Computed values

DFT-r2SCAN gives SrMg3O4 [Cmmm] (remark: without LO-TO splitting) a highest phonon wavenumber at q = 0 (without LO–TO splitting) of 597 cm-1.
DFT (LDA) gives RhAl3 [Pm-3n] (remark: without LO-TO splitting) a highest phonon wavenumber at q = 0 (without LO–TO splitting) of 581 cm-1.
DFT-r2SCAN gives ordered ZrIn0.5Al0.5 [P4/mmm] (ε_biax = -0.5% in the (100) plane) (remark: without LO-TO splitting) a highest phonon wavenumber at q = 0 (without LO–TO splitting) of 310 cm-1.
HSE12 gives Sc3As2S [P-3m1] (remark: without LO-TO splitting) a highest phonon wavenumber at q = 0 (without LO–TO splitting) of 300 cm-1.
r2SCAN+D3(BJ)-ATM gives NaIF6 [R-3] (remark: without LO-TO splitting) a highest phonon wavenumber at q = 0 (without LO–TO splitting) of 573 cm-1.
DFT-PBEsol predicts that Co2RhNi3Zn6 [Immm] (remark: without LO-TO splitting) has a highest phonon wavenumber at q = 0 (without LO–TO splitting) of 284 cm-1.
DFT-HSE06 predicts that MgLaNi2Sb2 [P-3m1] (remark: without LO-TO splitting) has a highest phonon wavenumber at q = 0 (without LO–TO splitting) of 250 cm-1.
PET-OMAD-S (machine-learned potential) predicts that HfSiGe2O8 [Cmmm] (remark: without LO-TO splitting) has a highest phonon wavenumber at q = 0 (without LO–TO splitting) of 845 cm-1.
r2SCAN+D3(BJ) predicts that stibnite antimony sulfide [Pnma] (ε_biax = +1.5% in the (001) plane) (remark: without LO-TO splitting) has a highest phonon wavenumber at q = 0 (without LO–TO splitting) of 343 cm-1.
DFT-PBEsol gives 27R-silicon carbide (remark: without LO-TO splitting) a highest phonon wavenumber at q = 0 (without LO–TO splitting) of 940 cm-1. Experiment gives SiC (3C (zinc blende), F-43m) a highest zone-centre phonon of 797.5 cm⁻¹ (292 K, FTIR reflectance).
PET-MAD-S 1.6 (machine-learned potential) predicts that CsAlBiH [P3m1] (remark: without LO-TO splitting) has a highest phonon wavenumber at q = 0 (without LO–TO splitting) of 1680 cm-1.
DFT-r2SCAN predicts that Ag2AsS3 [Imm2] (-4.5% biaxial strain in the (100) plane) (remark: without LO-TO splitting) has a highest phonon wavenumber at q = 0 (without LO–TO splitting) of 390 cm-1.
HISS gives Fr5CuO2Te [P4/mmm] (ε_biax = -2% in the (110) plane) (remark: without LO-TO splitting) a highest phonon wavenumber at q = 0 (without LO–TO splitting) of 632 cm-1.
SOGGA11 gives zinc-blende magnesium sulphide (remark: without LO-TO splitting) a highest phonon wavenumber at q = 0 (without LO–TO splitting) of 313 cm-1. Measurements on MgS (Fm-3m) find a highest zone-centre phonon of 240 cm⁻¹ (infrared spectroscopy).
rVV10 gives Ti3S5Se [Cm] (remark: without LO-TO splitting) a highest phonon wavenumber at q = 0 (without LO–TO splitting) of 347 cm-1.
rVV10 gives TaNbO2Br4I2 [Cm] (+1.6% uniaxial strain along [001]) (remark: without LO-TO splitting) a highest phonon wavenumber at q = 0 (without LO–TO splitting) of 426 cm-1.
DFT-r2SCAN gives Pb2HgSTe2 [Imm2] (remark: without LO-TO splitting) a highest phonon wavenumber at q = 0 (without LO–TO splitting) of 157 cm-1.
DFT-PBEsol predicts that NbTiSi [P-62m] (remark: without LO-TO splitting) has a highest phonon wavenumber at q = 0 (without LO–TO splitting) of 488 cm-1.
DFT-HSE06 predicts that ScHfRuPt [F-43m] (remark: without LO-TO splitting) has a highest phonon wavenumber at q = 0 (without LO–TO splitting) of 245 cm-1.
DFT-r2SCAN predicts that KTlGeCl5Br [Imm2] (remark: without LO-TO splitting) has a highest phonon wavenumber at q = 0 (without LO–TO splitting) of 306 cm-1.
MEAM (force field) predicts that Si3C [P-3m1] (remark: without LO-TO splitting) has a highest phonon wavenumber at q = 0 (without LO–TO splitting) of 799 cm-1.
optPBE-vdW gives InSnO3 [P-31m] (remark: without LO-TO splitting) a highest phonon wavenumber at q = 0 (without LO–TO splitting) of 656 cm-1.
PET-OMat-S (machine-learned potential) gives Mn2N [P63/mmc] (at 2 GPa) (remark: without LO-TO splitting) a highest phonon wavenumber at q = 0 (without LO–TO splitting) of 570 cm-1.
DFT-r2SCAN predicts that ordered Mg0.5Cd0.25Zn0.25O [Cm] (ε_biax = +1% in the (001) plane) (remark: without LO-TO splitting) has a highest phonon wavenumber at q = 0 (without LO–TO splitting) of 561 cm-1.
DFT-r2SCAN gives rhombohedral KNbO3 [R3m] (+1.5% uniaxial strain along [1-100]) (remark: without LO-TO splitting) a highest phonon wavenumber at q = 0 (without LO–TO splitting) of 610 cm-1. As measured, unstrained KNbO3 (R3m) has a highest zone-centre phonon of 600 cm⁻¹ (A1(TO) frequency).
DFT-PBEsol gives MgIn2GeN4 [I-42m] (remark: without LO-TO splitting) a highest phonon wavenumber at q = 0 (without LO–TO splitting) of 678 cm-1.
DFT-PBEsol predicts that Ca2CdTeO6 [Fm-3m] (remark: without LO-TO splitting) has a highest phonon wavenumber at q = 0 (without LO–TO splitting) of 805 cm-1.
MACE-MPA-0 (machine-learned potential) predicts that cobalt monoboride [Pnma] (shear strain of +3% between the [001] and [010] directions) (remark: without LO-TO splitting) has a highest phonon wavenumber at q = 0 (without LO–TO splitting) of 671 cm-1.
vdW-DF3-opt2 predicts that lead diselenide [I4/mcm] (remark: without LO-TO splitting) has a highest phonon wavenumber at q = 0 (without LO–TO splitting) of 253 cm-1.
MACE-MPA-0 (machine-learned potential) gives Ti2W3C2N3 [P-6m2] (remark: without LO-TO splitting) a highest phonon wavenumber at q = 0 (without LO–TO splitting) of 498 cm-1.
DFT-r2SCAN predicts that BaAu2As2 [P21/m] (remark: without LO-TO splitting) has a highest phonon wavenumber at q = 0 (without LO–TO splitting) of 176 cm-1.
DFT-PBEsol gives ordered Cd0.25Zn0.75O [R3m] (ε_biax = -2.4% in the (11-20) plane) (remark: without LO-TO splitting) a highest phonon wavenumber at q = 0 (without LO–TO splitting) of 579 cm-1.